First-principles data

GFN1-xTB (tight binding) run on ZrTiSe4 (I-4m2), +3% biaxial strain in the (001) plane finished: V/N = 24 Å3/atom [measured: unstrained ZrTiSe4 (P2/m): volume = 23.13 Å³/atom (diffraction)]
DFT (PBEsol) run on NaMnO2 (P-1), -2% biaxial strain in the (001) plane finished: highest spin moment of any atom = 3.438 μB, energy difference ΔE with respect to the unstrained lattice = 7.233 meV atom⁻¹, mean in-plane stress (negative in compression) = -5.251 GPa [measured: unstrained NaMnO2 (P-1): ordered moment = 2.92 μB (for Mn, neutron powder diffraction)]
DFT (r2SCAN) run on AuCuAl2O4 (P-6m2), at 9 GPa finished: V/N = 10 Å3/atom
PET-OMAD-S (machine-learned potential) run on Sn2PtS2Se4 (P3m1) (remark: doubtful: it includes the strain energy of another functional's geometry) finished: E_form = -0.4 eV per atom
AM05 run on In2AlGaSb3As (Amm2) finished: E_form = -0.1 eV per atom
DFT (r2SCAN) run on InH2F (P4/mmm), +0.75% uniaxial strain along [001] finished: lattice parameter a = 3.750 Å, unit-cell parameter c = 4.322 Å, ρ = 3.710 g cm⁻³, mean nearest-neighbour (NN) spacing = 1.947 Å, distance from hydrogen to the closest atom in its first coordination shell = 1.875 Å, largest H–ligand distance in the first coordination shell = 1.875 Å
optB88-vdW run on ScAlN2 (R-3m), +3% uniaxial strain along [11-20] finished: V/N = 10 Å3/atom
DFT (PBEsol) run on Ti2S3Se, two-dimensional structure finished: calculated direct gap Eg,dir = 0.403 eV
GFN1-xTB (tight binding) run on Sn3SiGe4 (Cm), -0.5% biaxial strain in the (001) plane finished: V/N = 27 Å3/atom
GW (G0W0@PBE) run on GaAl3O6 (R3) finished: calculated energy band gap = 7.4 eV [measured: GaAl3O6 (alloy, R-3c): band gap = 7.88 eV (film, XPS energy-loss onset)]
r²SCANh run on La2ScAlO6 (P4/mmm), at 4.5 GPa finished: calculated energy band gap = 4.2 eV
PBE+D3(BJ) run on CdMg4S4Te (R3m), -1% biaxial strain in the (0001) plane finished: calculated direct gap Eg,dir = 0.603 eV
PET-MAD-S 1.6 (machine-learned potential) run on La2PdCuSb4 (P-4m2) (remark: without LO-TO splitting) finished: highest optical phonon frequency at Γ = 170 cm^-1
rev-vdW-DF2 run on MnPO3 (C2/m) finished: O-site bond distance averaged over the first neighbor shell = 1.565 Å
DFT (PBE) run on Li6GeWS8 (P-42m) finished: lowest Γ-point phonon frequency excluding acoustic modes (imaginary reported as negative) = 18.02 cm^-1
SevenNet-0 (machine-learned potential) run on La2YAl3O9 (Cmmm), +0.8% biaxial strain in the (001) plane finished: V/N = 11 Å3/atom
optB88-vdW run on CdHgSSe (P3m1), -3% biaxial strain in the (0001) plane, other dimensions held finished: lowest Γ-point phonon frequency excluding acoustic modes (imaginary reported as negative) = 13.03 cm^-1
PET-MAD-S 1.6 (machine-learned potential) run on Ti2HfCN2 (I4mm), -1.2% biaxial strain in the (001) plane finished: V/N = 10 Å3/atom
DFT (PBEsol) run on CdSn2O3 (C2/m), -1.2% uniaxial strain along [010] finished: conduction-band effective mass = 0.41 m_e
DFT (PBEsol) run on TiNiSi4 (F222), at 20 GPa finished: largest Si–ligand distance in the first coordination shell = 2.571 Å, (V − V0)/V0 = -10.27 %
MACE-MPA-0 (machine-learned potential) run on rutile tin dioxide (P4_2/mnm), +0.8% uniaxial strain along [001] finished: energy difference ΔE with respect to the unstrained lattice = 0.645 meV atom⁻¹, uniaxial stress σ (positive in tension) = 2.046 GPa
DFT (r2SCAN) run on OsFeNi6 (C2/m), +3% biaxial strain in the (001) plane finished: net magnetic moment μ = 1.0 μB per atom
DFT (PBEsol) run on Mg3Sb2 (P-3m1) finished: V/N = 26 Å3/atom [measured: volume = 26.18 Å³/atom (diffraction)]
SevenNet-0+D3(BJ) (machine-learned potential) run on YLaAl2O6 (P-3m1) finished: single-crystal elastic constant C44 = 107.8 GPa